Calculated properties

At the PBEsol+D3 level, zinc on the selenium site (Zn$_{\mathrm{Se}}$) (site 2 of 2) in gamma-GaSe in R3m, rhombohedral (site fraction 1/14) shows a computed largest spacing between adjacent energy levels near the Fermi level of 0.442 eV and a computed energy gap between occupied and unoccupied states of 0.050 eV. In experiments on undoped GaSe (R3m), the band gap is 2.0 eV.
At the PBEsol level, silicon on the indium site (Si$_{\mathrm{In}}$) (site 1 of 2) in rhombohedral cadmium indium tin oxide (CdIn$_2$SnO$_6$) in R3, rhombohedral (site fraction 1/6) shows a substitution energy of -1.4 eV.